Simulation summary

Calculations on C18H10O2 (P2_1/c, #14) with rVV10 yield a mean atomic volume of 9.7 Å³/atom.
With PBEsol, we obtain for B19 TiPt (Pmma, #51) ((100) in-plane biaxial strain of -1%) a mean atomic volume of 14.9 Å³/atom. Measurements on unstrained TiPt (Pm-3m) find a volume of 16.26 Å³/atom (diffraction).
Calculations on Al8 Pt6 Si1 (R-3, #148) with r2SCAN yield a mean atomic volume of 15.8 Å³/atom.
Calculations on Mg6MnAs2 (P-62m) with r2SCAN yield a mean atomic volume of 20.1 Å³/atom.
With r2SCAN, we obtain for CaPO3 (R-3) a mean atomic volume of 10.3 Å³/atom.
Calculations on rutile titanium dioxide (P4_2/mnm, #136) with SevenNet-0+D3(BJ) (machine-learned potential) yield a mean atomic volume of 10.5 Å³/atom. Experiment gives it a volume of 10.39 Å³/atom (diffraction).
With PBEsol, we obtain for Sn1 V2 (I4/mmm, #139) a mean atomic volume of 15.4 Å³/atom.
Calculations on Mo4 W5 (I4/mmm, #139) with PBEsol yield a mean atomic volume of 15.6 Å³/atom.
Calculations on C10H9N3 (P-1, #2) (0.5 GPa) with HSE06+D3 yield a mean atomic volume of 9.6 Å³/atom. As measured, C10H9N3 (P-1) at ambient pressure has a volume of 10.40 Å³/atom (200 K, diffraction).
Calculations on O5 Sb1 Sr1 V1 (P-1, #2) ((100) in-plane biaxial strain of -3%) with SevenNet-0 (machine-learned potential) yield a mean atomic volume of 15.6 Å³/atom.
Calculations on Nb3 Pt2 (P6_3/mmc, #194) with PBEsol yield a mean atomic volume of 18.9 Å³/atom.
Calculations on cinnabar (HgS) (P3221) (at 0.5 GPa) with rev-vdW-DF2 yield a mean atomic volume of 23.7 Å³/atom. Experiment gives HgS (P3221) at ambient pressure a volume of 23.55 Å³/atom (diffraction).
Calculations on Ba1 Bi4 O12 Sr1 (C2/m, #12) ((001) in-plane biaxial strain of +0.8%) with PBEsol yield a mean atomic volume of 16.8 Å³/atom.
With PET-OMAD-S (machine-learned potential), we obtain for Sr2Nb2O7 (strontium pyroniobate) (Cmc2_1, #36) ((001) in-plane biaxial strain of -4.5%) a mean atomic volume of 13.2 Å³/atom. As measured, unstrained Sr2Nb2O7 (Cmc21) has a volume of 13.58 Å³/atom (diffraction).
Calculations on A15 V3Pd (Pm-3n) with PET-OMAD-S (machine-learned potential) yield a mean atomic volume of 13.4 Å³/atom. As measured, V3Pd (Pm-3n) has a volume of 13.96 Å³/atom (diffraction).
With r2SCAN, we obtain for InAl3P3As (Pmm2) a mean atomic volume of 22.3 Å³/atom.
Calculations on Ta2Cr3C2N3 (P3m1) with MACE-MPA-0 (machine-learned potential) yield a mean atomic volume of 9.6 Å³/atom.
With HSE06, we obtain for Ba2 I1 K1 O6 (R-3, #148) (under uniaxial strain of -0.8% in the [11-20] direction) a mean atomic volume of 16.4 Å³/atom.
Calculations on WZn7 (Fm-3m) with AM05 yield a mean atomic volume of 13.8 Å³/atom.
With MEAM (force field), we obtain for MnNi2 (P21/m) a mean atomic volume of 11.5 Å³/atom.
Calculations on Al1 Pt1 Sr2 (R3m, #160) ((0001) in-plane biaxial strain of +2.4%) with r2SCAN yield a mean atomic volume of 35.0 Å³/atom.
With HSE06+D3(BJ), we obtain for urea phase IV (CH4N2O) (2 GPa) a mean atomic volume of 7.5 Å³/atom.
Calculations on Zr3VC3N (R3m) with r2SCAN yield a mean atomic volume of 11.8 Å³/atom.
With r2SCAN+rVV10, we obtain for Al3 Co4 Ta1 (I4/mmm, #139) a mean atomic volume of 12.1 Å³/atom.